First-principles data

At the PBEsol level, TaW2Ti in Imm2 shows an electronic DOS in a window of about ±0.4 eV centered on the Fermi energy of 0.902 states/eV per atom. According to SevenNet-l3i5 (machine-learned potential), Fe3CoMn2 in P4/mmm (at 10 GPa) has a min. optical phonon freq. at Γ (imag. as negative) of 97.00 1/cm. At the SevenNet-0 (machine-learned potential) level, Na2AgBi in Cmcm shows an E_form of -0.3 eV atom⁻¹. At the r²SCAN level, SrMgS2O8 in R-3 (remark: doubtful) shows a hole conductivity effective mass (directional harmonic mean) of 3.200 m_e. According to HSE06, Li2CrOBr5 in Cm has an E_form of -1.1 eV atom⁻¹. At the r²SCAN level, Tl3TeBr in C2/m (+1.5% biaxial strain in the (100) plane) (remark: without LO-TO splitting) shows a maximum zone-center phonon frequency (no LO-TO splitting) of 102 1/cm. When V3Ge (Pm-3n) is measured, the band gap is 0 eV (a metal, no gap). At the LDA level, A15 V3Ge shows a calculated E_gap of 0.0 eV. At the PBEsol level, CuHg2AlS4 in I-4 (remark: doubtful: the gap is so narrow that the bands may be inverted) shows an effective mass of electrons of 0.05 m_e.